DFT results

r2SCAN+rVV10 gives CaB2C2 (I4/mcm) a lattice thermal conductivity along the most conductive direction at 300 K (BTE, r2SCAN) of 46.66 W/m·K.

r2SCAN predicts that SrZnPF (P4/nmm) has a lattice thermal conductivity along the most conductive direction at 300 K (BTE, r2SCAN) of 6.76 W/m·K.

r2SCAN+rVV10 gives zirconium nickel tin half-Heusler a lattice thermal conductivity along the most conductive direction at 300 K (BTE, r2SCAN) of 18.45 W/m·K and a gain in phonon thermal conductivity at 300 K on removing isotope scattering (r2SCAN with a dispersion correction) of 11.34 %.

r2SCAN+rVV10 predicts that CuInS4Sn thiospinel (Imma, orthorhombic) has a lattice thermal conductivity along the most conductive direction at 300 K (BTE, r2SCAN) of 5.43 W/m·K.

r2SCAN+rVV10 gives ScInTe3 (Cmc21) a lattice thermal conductivity along the most conductive direction at 300 K (BTE, r2SCAN) of 4.12 W/m·K.

r2SCAN predicts that Hf3N6W (Cmc2_1, orthorhombic) has a lattice thermal conductivity along the most conductive direction at 300 K (BTE, r2SCAN) of 7.21 W/m·K.

r2SCAN predicts that Hf3TiO8 (P-1) has a lattice thermal conductivity along the most conductive direction at 300 K (BTE, r2SCAN) of 5.09 W/m·K.

r2SCAN predicts that MgZrN2 (I41/amd) has a lattice thermal conductivity along the most conductive direction at 300 K (BTE, r2SCAN) of 13.10 W/m·K and a r2SCAN gain in phonon thermal conductivity at 300 K with all elements monoisotopic of 2.1 %.

r2SCAN+rVV10 predicts that Br2Cl2Nb (Immm, orthorhombic) has a lattice thermal conductivity along the most conductive direction at 300 K (BTE, r2SCAN) of 4.69 W/m·K.

r2SCAN predicts that monazite-type lanthanum arsenate (P2_1/c, monoclinic) has a lattice thermal conductivity along the most conductive direction at 300 K (BTE, r2SCAN) of 3.11 W/m·K.

r2SCAN predicts that AlSe3Y (Pm, monoclinic) has a lattice thermal conductivity along the most conductive direction at 300 K (BTE, r2SCAN) of 2.87 W/m·K.

r2SCAN predicts that MgB2O4 (P21/c) (temperature: 300) has a lattice thermal conductivity along the most conductive direction at 300 K (BTE, r2SCAN) of 3.85 W/m·K, a directionally averaged lattice thermal conductivity κ_l at 300 K for a monoisotopic composition (Peierls–Boltzmann equation, r2SCAN) of 3.62 W/m·K, a 4ph scattering rate Γ_4ph normalised by the total rate for heat-carrying modes at 300 K (BTE with r2SCAN force constants) of 12.1 %, a cutoff MFP giving half of the total lattice thermal conductivity at 300 K by the BTE with the r2SCAN meta-GGA of 7.3 nm, a lattice contribution to the thermal conductivity along a at 300 K (Boltzmann transport, r2SCAN functional) of 3.17 W/m·K and a lattice contribution to the thermal conductivity along b at 300 K (Boltzmann transport, r2SCAN meta-GGA) of 3.71 W/m·K.

r2SCAN gives AlCOSc (R-3m, rhombohedral) (temperature: 300) a lattice thermal conductivity along the most conductive direction at 300 K (BTE, r2SCAN) of 17.38 W/m·K, a directionally averaged lattice thermal conductivity κ_l at 300 K for a monoisotopic composition (Peierls–Boltzmann equation, r2SCAN) of 17.20 W/m·K, a 4ph scattering rate Γ_4ph normalised by the total rate for heat-carrying modes at 300 K (BTE with r2SCAN force constants) of 5.1 %, a cutoff MFP giving half of the total lattice thermal conductivity at 300 K by the BTE with the r2SCAN meta-GGA of 66.1 nm, a lattice contribution to the thermal conductivity along a at 300 K (Boltzmann transport, r2SCAN functional) of 17.38 W/m·K and a lattice contribution to the thermal conductivity along b at 300 K (Boltzmann transport, r2SCAN meta-GGA) of 17.38 W/m·K.

r2SCAN gives CaN4Ta2 (Ama2, orthorhombic) a lattice thermal conductivity along the most conductive direction at 300 K (BTE, r2SCAN) of 16.67 W/m·K.

r2SCAN predicts that Lu2UO6 (Immm) has a lattice thermal conductivity along the most conductive direction at 300 K (BTE, r2SCAN) of 8.48 W/m·K.

r2SCAN+rVV10 predicts that Pr2CF2 (P-3m1) has a lattice thermal conductivity along the most conductive direction at 300 K (BTE, r2SCAN) of 5.93 W/m·K and a gain in phonon thermal conductivity at 300 K on removing isotope scattering (r2SCAN with a dispersion correction) of 0.04 %.

r2SCAN gives ScSe3Sm (Cmcm, orthorhombic) a lattice thermal conductivity along the most conductive direction at 300 K (BTE, r2SCAN) of 3.57 W/m·K and a fraction of bulk lattice thermal conductivity retained at a grain size of 50 nm at 300 K (r2SCAN) of 70.1 %.

r2SCAN+rVV10 gives HfSe4Te (P2/m, monoclinic) a lattice thermal conductivity along the most conductive direction at 300 K (BTE, r2SCAN) of 6.05 W/m·K.

r2SCAN predicts that CdCu2GeS3Se (Cm, monoclinic) has a lattice thermal conductivity along the most conductive direction at 300 K (BTE, r2SCAN) of 4.62 W/m·K.

r2SCAN predicts that Ga2GeS (I-42d, tetragonal) has a lattice thermal conductivity along the most conductive direction at 300 K (BTE, r2SCAN) of 9.37 W/m·K.

r2SCAN predicts that PtSnTe (P2_13, cubic) has a lattice thermal conductivity along the most conductive direction at 300 K (BTE, r2SCAN) of 9.81 W/m·K.

r2SCAN predicts that MgSe3Zn2 (Imm2, orthorhombic) (temperature: 300) has a lattice thermal conductivity along the most conductive direction at 300 K (BTE, r2SCAN) of 14.59 W/m·K, a directionally averaged lattice thermal conductivity κ_l at 300 K for a monoisotopic composition (Peierls–Boltzmann equation, r2SCAN) of 14.22 W/m·K, a 4ph scattering rate Γ_4ph normalised by the total rate for heat-carrying modes at 300 K (BTE with r2SCAN force constants) of 14.1 %, a cutoff MFP giving half of the total lattice thermal conductivity at 300 K by the BTE with the r2SCAN meta-GGA of 148.1 nm, a lattice contribution to the thermal conductivity along a at 300 K (Boltzmann transport, r2SCAN functional) of 13.15 W/m·K and a lattice contribution to the thermal conductivity along b at 300 K (Boltzmann transport, r2SCAN meta-GGA) of 14.59 W/m·K. In the lab, MgSe3Zn2 (alloy, P63mc) shows a thermal conductivity of 2.287 W/(m K) (295 K, photopyroelectric calorimetry).

r2SCAN+rVV10 gives Ge2O6Zr (P4_2/mnm, tetragonal) (temperature: 300) a lattice thermal conductivity along the most conductive direction at 300 K (BTE, r2SCAN) of 11.06 W/m·K, a directionally averaged lattice thermal conductivity κ_l at 300 K for a monoisotopic composition (Peierls–Boltzmann equation, r2SCAN) of 9.98 W/m·K, a 4ph scattering rate Γ_4ph normalised by the total rate for heat-carrying modes at 300 K (BTE with r2SCAN force constants) of 5.0 %, a cutoff MFP giving half of the total lattice thermal conductivity at 300 K by the BTE with the r2SCAN meta-GGA of 14.2 nm, a lattice contribution to the thermal conductivity along a at 300 K (Boltzmann transport, r2SCAN functional) of 9.10 W/m·K and a lattice contribution to the thermal conductivity along b at 300 K (Boltzmann transport, r2SCAN meta-GGA) of 9.10 W/m·K.

r2SCAN predicts that AlGa3O6 (P-1, triclinic) has a lattice thermal conductivity along the most conductive direction at 300 K (BTE, r2SCAN) of 17.51 W/m·K.